DFT results

Within DFT (r2SCAN), L12 TiZn3 in Pm-3m is found to have a cell volume per atom of 15 A^3/atom. In the lab, it shows a volume of 15.20 Å³/atom (diffraction).
Within PBE+U, EuCo9In2 in P4/mbm is found to have a cell volume per atom of 14 A^3/atom.
Within MACE-MPA-0 (machine-learned potential), LaAl$_{2}$ScO$_{6}$ in P3m1 is found to have a cell volume per atom of 11 A^3/atom.
Sn$_{2}$PO$_{4}$Cl in Ama2 (-0.8% biaxial strain in the (001) plane) was studied in PET-OMAD-S (machine-learned potential), where its cell volume per atom equals 17 A^3/atom. Measurements on unstrained Sn2PO4Cl (Ama2) find a volume of 17.37 Å³/atom (diffraction).
sulvanite-type Cu$_{3}$NbS$_{4}$ was studied in MACE-MPA-0 (machine-learned potential), where its cell volume per atom equals 21 A^3/atom. When it is measured, the volume is 20.80 Å³/atom (294 K, diffraction).
Within PET-OMat-S (machine-learned potential), ScHf$_{2}$V in Pmm2 is found to have a cell volume per atom of 21 A^3/atom.
Within DFT (PBEsol), HfVC in Pnma is found to have a cell volume per atom of 14 A^3/atom.
Ga5P2As3 in R3m (+0.75% uniaxial strain along [11-20]) was studied in DFT (PBEsol), where its cell volume per atom equals 22 A^3/atom.
YTaO$_{4}$ in P$\bar{4}$m2 was studied in RPBE, where its cell volume per atom equals 12 A^3/atom. Measurements on YTaO4 (P2/c) find a volume of 12.25 Å³/atom (diffraction).
Within MACE-MPA-0 (machine-learned potential), TiSi2-type TiGe$_{2}$ (+1.5% uniaxial strain along [010]) is found to have a cell volume per atom of 16 A^3/atom. When unstrained TiGe2 (Fddd) is measured, the volume is 15.97 Å³/atom (diffraction).
In$_{2}$GaAlN$_{4}$ in P3m1 (P3m1 order with 10% unlike pairs) was studied in PET-OMat-S (machine-learned potential), where its cell volume per atom equals 14 A^3/atom.
Within PBEsol+D3(BJ), ordered In$_{0.5}$Al$_{0.5}$As in P3m1 is found to have a cell volume per atom of 25 A^3/atom.
Within DFT (PBEsol), Fe$_{3}$Co$_{2}$Ni$_{7}$ in P$\bar{4}$m2 (+2.4% biaxial strain in the (001) plane) is found to have a cell volume per atom of 11 A^3/atom.
TaSbS$_{5}$ in Amm2 was studied in DFT (PBEsol), where its cell volume per atom equals 26 A^3/atom.
Within PBE+U, TlCrS$_{2}$O$_{8}$ in P321 is found to have a cell volume per atom of 16 A^3/atom.
ScAlO$_{3}$ in R32 was studied in DFT (PBEsol), where its cell volume per atom equals 10 A^3/atom. Measurements on ScAlO3 (Pnma) find a volume of 9.30 Å³/atom (diffraction).
Within PET-OMat-S (machine-learned potential), SnSb2Se2Te2 in R-3m (+1.6% biaxial strain in the (0001) plane) is found to have a cell volume per atom of 29 A^3/atom.
BiSb$_{3}$Se$_{2}$Te$_{4}$ in R3m was studied in DFT-LDA, where its cell volume per atom equals 30 A^3/atom.
Within DFT (PBE), BiTaO$_{4}$ in I$\bar{4}$m2 (at 5 GPa) is found to have a cell volume per atom of 16 A^3/atom. When BiTaO4 (Pnna) at ambient pressure is measured, the volume is 13.72 Å³/atom (diffraction).
NbPtTe$_{4}$ in C2/m was studied in PBE+D3(BJ), where its cell volume per atom equals 26 A^3/atom.
ordered Cd$_{0.8}$Hg$_{0.2}$Se in I$\bar{4}$m2 (+2% biaxial strain in the (100) plane) was studied in DFT (r2SCAN), where its cell volume per atom equals 30 A^3/atom.
Within DFT (PBEsol), PdAu$_{2}$In$_{3}$ in Cmmm is found to have a cell volume per atom of 21 A^3/atom.
CsCdF2I in Pmmm, #47 was studied in PBE+D3(BJ), where its cell volume per atom equals 27 A^3/atom.
Within DFT (PBEsol), ThRu$_{2}$Ge$_{2}$ in I4/mmm is found to have a cell volume per atom of 18 A^3/atom.
rutile TiO$_{2}$ in P4$_{2}$/mnm (-0.75% biaxial strain in the (100) plane) was studied in DFT-LDA, where its cell volume per atom equals 10 A^3/atom. Experiment gives unstrained TiO2 (P42/mnm) a volume of 10.39 Å³/atom (diffraction).
TmFeO$_{3}$ in Cc was studied in PBE+U, where its cell volume per atom equals 12 A^3/atom. When TmFeO3 (Pnma) is measured, the volume is 11.10 Å³/atom (diffraction).
Within DFT-LDA, VMo$_{3}$N$_{4}$ in P2/m is found to have a cell volume per atom of 9 A^3/atom.
wurtzite MgTe was studied in PBE+D3(BJ), where its cell volume per atom equals 33 A^3/atom. In experiments on it, the volume is 33.00 Å³/atom (diffraction).
Within DFT (PBEsol), LuScSi$_{2}$O$_{7}$ in C2 (at 8 GPa) is found to have a cell volume per atom of 11 A^3/atom.
vacancy-ordered double perovskite Rb$_{2}$SnBr$_{6}$ was studied in DFT (PBE), where its cell volume per atom equals 37 A^3/atom.
Within MACE-MPA-0 (machine-learned potential), AuCu$_{3}$As$_{2}$ in P$\bar{4}$m2 is found to have a cell volume per atom of 16 A^3/atom.
K$_{2}$SeBr$_{6}$ in Fm$\bar{3}$m was studied in DFT (r2SCAN), where its cell volume per atom equals 32 A^3/atom. Measurements on K2SeBr6 (Fm-3m) find a volume of 30.91 Å³/atom (diffraction).